Simulation summary

Task: estimate the r2SCAN meta-GGA result for TaYN2O(001) surface in #62 (11.0 Å thick layer).
Answer: calculated smallest direct gap 2.296 eV
In experiments on bulk TaYN2O (alloy, Pnma), the band gap is 2.1 eV (diffuse reflectance).

Task: estimate the HISS+SOC result for the (100) surface of K2NaSbO4 in I-4 (9.2 Å film).
Answer: calculated smallest direct gap 5.200 eV

Task: estimate the HISS+SOC result for CdAg2SiS3Se(010) surface in #8 (15.7 Å thick layer).
Answer: calculated smallest direct gap 2.693 eV

Q: What does HSE06 hybrid DFT give for ScAlO3 in P21/m?
A: The calculated smallest direct gap is 7.004 eV.

Q: What does HSE12s give for a (001)-oriented surface of AuBiTe (gold bismuth telluride) in #198 (10.3 Å thick layer)?
A: The calculated smallest direct gap is 0.335 eV.

Task: estimate the DFT-LDA result for the (11-20) surface of SnGeSiO6 in P312 (9.6 Å film).
Answer: calculated smallest direct gap 1.702 eV

Task: estimate the rev-vdW-DF2 result for a free-standing 2D crystal of ordered GaSe0.75S0.25 in #8 (2-layer).
Answer: calculated smallest direct gap 1.544 eV

Q: What does DFT (PBEsol) give for tin(II) sulfide in #87?
A: The calculated smallest direct gap is 1.263 eV.
As measured, SnS (alpha-SnS, orthorhombic Pnma) has a smallest direct gap of 1.3 eV (single crystal, 300 K, spectroscopic ellipsometry).

Q: What does HSE06+D3 give for a sheet of YSiTe3 in P-31m (3 layers)?
A: The calculated smallest direct gap is 1.716 eV.

Task: estimate the DFT (PBEsol) result for a (100)-oriented surface of CuSn2GaO4 (copper tin gallium oxide) in #12 (11.3 Å thick layer).
Answer: calculated smallest direct gap 1.422 eV

Q: What does GW (G0W0@PBEsol) give for BaCaCdAs2 in Cmc21?
A: The calculated smallest direct gap is 1.207 eV.

Q: What does optB88-vdW give for the (11-20) surface of Pb4SnSeTe4 in R-3m (4.5 Å film)?
A: The calculated smallest direct gap is 1.155 eV.

Q: What does HSEsol give for TaCaNO2(100) surface in #140 (10.9 Å thick layer)?
A: The calculated smallest direct gap is 2.840 eV.
In experiments on bulk TaCaNO2 (perovskite, Pnma), the optical gap is 2.4 eV (powder, 298 K, diffuse reflectance onset).

Q: What does r2SCAN+D3(BJ) give for a free-standing 2D crystal of W4SnS10 (tungsten tin sulfide) in #8 (2-layer) (remark: doubtful: the gap is so narrow that the bands may be crossed or inverted)?
A: The calculated smallest direct gap is 0.171 eV.

Q: What does optB88-vdW give for a (001)-oriented surface of RbTlAu2I4 (rubidium thallium gold iodide) in #23 (8.7 Å thick layer)?
A: The calculated smallest direct gap is 2.990 eV.

Task: estimate the DFT (PBEsol) result for CaSr2BaSb2O(100) surface in #107 (4.9 Å thick layer).
Answer: calculated smallest direct gap 0.830 eV

Task: estimate the HSE06 hybrid DFT result for a (110)-oriented surface of Ca-Y-Au-Sn compound CaYAuSn in #216 (5.2 Å thick layer).
Answer: calculated smallest direct gap 0.721 eV

Q: What does HISS give for the (11-20) surface of Ga3Al2P4Sb in R3m (5.9 Å film)?
A: The calculated smallest direct gap is 0.924 eV.

Task: estimate the HSE06+D3 result for a free-standing 2D crystal of CaPS3 in #148 (number of layers: 1).
Answer: calculated smallest direct gap 4.009 eV

Q: What does sX-LDA give for PtPS(001) surface in #198 (11.6 Å thick layer)?
A: The calculated smallest direct gap is 0.434 eV.

Q: What does HISS give for CsLaTe2 (cesium lanthanum telluride) in #160?
A: The calculated smallest direct gap is 3.097 eV and the hole eff. mass (directional harmonic avg.) is 0.558 m₀.

Task: estimate the DFT-LDA result for Lu2S2Te in #71.
Answer: calculated smallest direct gap 2.059 eV

Task: estimate the DFT (PBEsol) result for SiN2 in #205.
Answer: calculated smallest direct gap 5.659 eV

Task: estimate the HSEsol result for ordered Cd0.2Hg0.8S in #8.
Answer: calculated smallest direct gap 0.565 eV